Calculations on a (0 8 1) slab of V5B6 (Cmmm, No. 65) with r2SCAN meta-GGA yield a surface energy γ of 3.59 J m-2.
Calculations on Cu2MgSiSe2S2 (C2, No. 5) with r2SCAN meta-GGA yield a cell volume per atom of 20.2 Å^3/atom.
With HSE06 hybrid DFT, we obtain for Cu2In2Se3S (C2, No. 5) a theoretical VBM–CBM gap of 0.95 eV. When CuInSe1.5S0.5 (alloy, I-42d) is measured, the band gap is 1.1 eV (film, 295 K, optical transmission).
Calculations on Li3La2Ni2 (Cmmm, No. 65) with linear response in r2SCAN yield a λep of 0.65.
With r2SCAN, with independent particles, we obtain for Heusler Fe2CrAl an imaginary refractive index k of the film at 193 nm of 1.79 and a n_film(193 nm) of 1.61.
Calculations on a (1 1 0) slab of Ca4MgAl2Si3O14 (P1, No. 1) with r2SCAN meta-GGA yield a surface energy γ of 1.21 J m-2.
With r2SCAN meta-GGA, we obtain for MoNiP (P-62m, No. 189) a theoretical VBM–CBM gap of 0.00 eV. In the lab, it shows a band gap of 0 eV (Fe2P type, a metal, no gap).
Calculations on Sr2Cu6As5 (I4/mmm) with r2SCAN meta-GGA yield a density of 6.68 g cm⁻³, a formation energy ΔEcp relative to the most competing phases of 13 meV/atom, a cohesion energy of 3.64 eV/atom and an electronic DOS g(EF) of 0.24 per eV per atom.
With HSE06 hybrid DFT, we obtain for ZnAs (Pbca) (temperature: 300) a κL along the highest-κL direction (BTE, HSE06, 300 K) of 3.38 W/mK, a direction-averaged LTC in the isotopically pure limit at room temperature (phonon BTE at the HSE06 level) of 3.14 W/mK, a 4ph share of the total scattering rate of heat-carrying phonons at room temperature (HSE06 phonon BTE) of 8.4 %, a MFP below which phonons contribute 50% of κ_lat at room temperature (HSE06, BTE) of 87.1 nm, a κph(300 K) along a from HSE06 Boltzmann transport calculations of 2.72 W/mK and a lattice contribution to the thermal conductivity along b at room temperature (Boltzmann transport, HSE06 hybrid functional) of 3.27 W/mK. Experimentally, it has a thermal conductivity of 2 W/(m K) (295 K, total conductivity measured at 2-400 K).
Calculations on Ba4AsSBr2 (P2/m, No. 10) with phonons alone in r2SCAN, at 300 K yield a r2SCAN electron mean free path at room temperature, including any spin-orbit correction of 10.0 nm and a phonon-limited electrical resistivity at room temperature of 37.65 μΩ·cm.
Calculations on HfSiAs (P4/nmm, No. 129) with r2SCAN meta-GGA yield a formation enthalpy of -0.75 eV/atom.
With a calculation of effective masses (r2SCAN on HSE06's structure, without spin-orbit coupling), we obtain for scheelite-type zirconium germanate an energy separation to the next band at the valence band maximum of 0.00 eV.
Calculations on a (0 1 0) slab of Ho2Mg (Cmcm, No. 63) with r2SCAN+rVV10 yield a workfunction of 3.69 eV.
With AMSET without the carriers' screening of phonons (r2SCAN's bands fitted to HSE06's, with spin-orbit coupling), we obtain for Ba3SrMo4O16 (P-4, No. 81) (temperature: 900, bands: hse06, carriers: electrons, doping: 19) an electron mobility at 900 K (AMSET) of 0.0 cm²/(V s), an AMSET electron mobility along the second-best axis at 900 K of 0.0 cm²/(V s), a relative contribution of polar optical phonons to electron scattering in the pure crystal at 900 K of 98 %, a 1/τ_POP (electrons, pure crystal, 900 K) of 2110.1 per ps, an AMSET carrier mobility at an n-type doping level of 10¹⁹ cm⁻³ and T = 900 K of 0.0 cm²/(V s) and a σ (AMSET, ne = 10¹⁹ cm⁻³, T = 900 K) of 0.00 S/cm.
With r2SCAN meta-GGA, we obtain for Ag2BeSnS4 (I-42m, No. 121) a density of 4.63 g cm⁻³, a formation energy ΔEcp relative to the most competing phases of 36 meV/atom and a cohesion energy of 3.59 eV/atom.
With r2SCAN+U, we obtain for A-site-ordered perovskite SmCu3Fe4O12 (remark: 4f moments left out) a max. atomic moment of 3.90 μ_B, a μ_0M_s of 0.00 T and an energy change from FM to the most stable non-FM ordering of -195 meV per magnetic atom.
Calculations on Cu2ZnGeSe2S2 (C2, No. 5) with perturbation theory (r2SCAN) yield a high-frequency dielectric constant ε∞ used in the AMSET calculation of 9.7.
With r2SCAN meta-GGA, we obtain for a (0 0 1) slab of rubidium hydrogen sulfide (P2_1/m, No. 11) a valence band maximum below the vacuum level of 4.60 eV.
Calculations on AgHg2GaS4 (I-42m) with vdW-DF-cx yield a cell volume per atom of 23.4 Å^3/atom.
Calculations on fcc iridium (Fm-3m, No. 225) with r2SCAN meta-GGA yield a shear elastic modulus of 240 GPa and a Young modulus of 594 GPa. Experimentally, it has a shear modulus of 208 GPa (293 K) and a Young's modulus of 530 GPa (fcc, approximate).
Calculations on Ti8N5 (P-4m2, No. 115) with r2SCAN meta-GGA yield a formation enthalpy of -1.58 eV/atom.
With strained cells' stresses (r2SCAN), we obtain for Mg3SeS2 (Cc, No. 9) an AMSET input longitudinal modulus of 84 GPa.
With r2SCAN+rVV10, we obtain for the (10-11) surface of PtAu2Sn4 (R-3m) a surface energy γ of 0.74 J m-2.
With r2SCAN+U, we obtain for a (1 0 0) slab of BeGeN2 (Pna2_1, No. 33) a surface energy γ of 2.19 J m-2.
Calculations on BiTiNbO6 (P1, No. 1) with HSE06 hybrid DFT yield a theoretical VBM–CBM gap of 3.69 eV.
Calculations on BaLa2O4 (Fd-3m, No. 227) with HSE06 hybrid DFT yield a κph(300 K) along a from HSE06 Boltzmann transport calculations of 7.00 W/mK, a lattice contribution to the thermal conductivity along b at room temperature (Boltzmann transport, HSE06 hybrid functional) of 7.00 W/mK, a lattice part of the thermal conductivity parallel to c at room temperature (Boltzmann transport theory, HSE06 hybrid DFT) of 7.00 W/mK, a MFP below which phonons contribute 50% of κ_lat at room temperature (HSE06, BTE) of 96.8 nm, a direction-averaged LTC in the isotopically pure limit at room temperature (phonon BTE at the HSE06 level) of 7.02 W/mK and a 4ph share of the total scattering rate of heat-carrying phonons at room temperature (HSE06 phonon BTE) of 4.3 %.
Calculations on a (0 2 3) slab of Dy3CuO (Cmcm, No. 63) with r2SCAN meta-GGA yield a workfunction of 3.36 eV.
Calculations on MnSn2 (I4/mcm) with PBEsol, at 300 K with vibrations yield a PBEsol volume at room temperature including vibrational effects of 19.37 Å^3/atom. Experimentally, it has a volume of 19.94 Å³/atom (157 K, diffraction).
With r2SCAN, from the optical spectrum, we obtain for Pt2MnSi (Cmcm, No. 63) a plasma frequency of the Drude term of 4.74 eV.
Calculations on the (2-1-13) surface of Zr2Se3 (R-3) with r2SCAN meta-GGA yield a surface energy γ of 0.51 J m-2.
With Boltzmann equation in the hybrid HSE06, we obtain for ilmenite-type magnesium metastannate (R-3, No. 148) a wave-like tunneling fraction of κL at room temperature from the Boltzmann transport equation with HSE06 of 2.33 %, a HSE06 Boltzmann-transport lattice thermal conductivity anisotropy (highest/lowest direction) at room temperature of 1.10, a HSE06 Boltzmann-transport lattice thermal conductivity κl along the poorest-conducting direction at room temperature of 12.02 W/mK, a phonon ⟨Γ/ω⟩ at room temperature (HSE06, BTE) of 1.35 % and a Tr(κph)/3 at room temperature at the HSE06 level of 12.8 W/mK. Measurements on MgSnO3 (phase not stated) find a thermal conductivity of 0.0808 W/(cm K) (321.7 K, bulk density 5.18 g/cm3, water absorption 0.26%).
With r2SCAN, with HSE06's ε∞, we obtain for sodium manganese silicate (Pc, No. 7) a highest piezoelectric coupling k² for thickness-longitudinal vibration of 9.5 %, a maximum piezoelectric voltage constant g33 of 186.7 mV m/N, a max. harvester FoM e31,f²/ε of 12.7 GPa and a max. thickness-shear k² of 17.7 %.